As measured, unstrained CuGaS2 (chalcopyrite, I-42d) has a highest zone-centre phonon of 372 cm⁻¹ (Raman spectroscopy). GGA-PBEsol gives chalcopyrite CuGaS2 in I-42d (-3% uniaxial strain along [110]) (remark: without LO-TO splitting) an ω_max(Γ) of 364 cm-1. r²SCAN+D4 predicts that LiSrTlCl6 in P312 (remark: without LO-TO splitting) has an ω_max(Γ) of 237 cm-1. r²SCAN predicts that InGaAl2Sb4 in P3m1 (remark: doubtful: the gap is so narrow that the bands may be inverted) has a m_h* (harmonic average over directions) of 0.122 mₑ. GGA-PBEsol predicts that ZnInNO in Pmc2_1 (remark: without LO-TO splitting) has an ω_max(Γ) of 563 cm-1. HSEsol gives HfRuRhGa in F-43m (+4.5% biaxial strain in the (001) plane) (remark: without LO-TO splitting) an ω_max(Γ) of 233 cm-1. r²SCAN predicts that ordered MgSn0.5Ge0.5S3 in R3 has a lowest optical phonon frequency at Γ (imaginary shown as negative) of 93.23 cm-1. r²SCAN gives ScTi2RuN in I4/mcm a ΔE_f of -1.06 eV atom⁻¹. LDA predicts that Pb2CdS3 in P-3m1 has a C13 of 56.13 GPa, a C33 of 101.2 GPa, a C44 of 38.41 GPa, a VRH Poisson's ratio of 0.316, a longitudinal sound velocity v_l (polycrystalline) of 3.869 km/s and a v_t (polycrystal) of 2.008 km/s. r²SCAN gives Ag2ZnSiSTe3 in Cm (remark: without LO-TO splitting) an ω_max(Γ) of 439 cm-1. HSE06 predicts that Ca4BiSeSI in I-4m2 has a ΔE_f of -1.66 eV atom⁻¹. GGA-PBEsol predicts that Mn2RuAl2Ga in I4mm has a volume of 12.8 A^3/atom. PET-OMat-S (machine-learned potential) gives WTaRuNi in Pmmm (remark: without LO-TO splitting) an ω_max(Γ) of 226 cm-1. In the lab, unstrained Pd4Se (P-421c) shows a band gap of 0 eV (a metal, no gap). GGA-PBEsol gives Pd4Se in P-42_1c (under uniaxial strain of +1.2% in the [001] direction) a calculated band-gap energy of 0.00 eV. r²SCAN predicts that RaHfO3 in Pm-3m (remark: doubtful: two programs disagree under PBEsol) has a static ε_r of 34.9. GGA-PBEsol gives NaFePb2O6 in R3 (remark: doubtful) a Voigt–Reuss–Hill shear modulus of 40.89 GPa, a Hill-averaged Young's modulus of 104.6 GPa, a C11 of 178.9 GPa, a C12 of 87.72 GPa, a C13 of 46.47 GPa and a C33 of 76.79 GPa. GGA-PBEsol gives NaLaTe2 in R-3m a m_h* (harmonic average over directions) of 0.802 mₑ, a Voigt–Reuss–Hill shear modulus of 16.03 GPa, a Hill-averaged Young's modulus of 40.56 GPa, a C11 of 59.25 GPa and a C12 of 18.18 GPa.